orthorhombic ZrSi2 (zirconium disilicide) in Cmcm, no. 63; HSE; volume: 16.5 Å³ per atom [lab value: volume = 16.71 Å³/atom (diffraction)]
monoclinic ZrNiCu2O4 in P2/m, no. 10; vdW-DF-cx (remark: doubtful); mean electron mass: 1.56 electron masses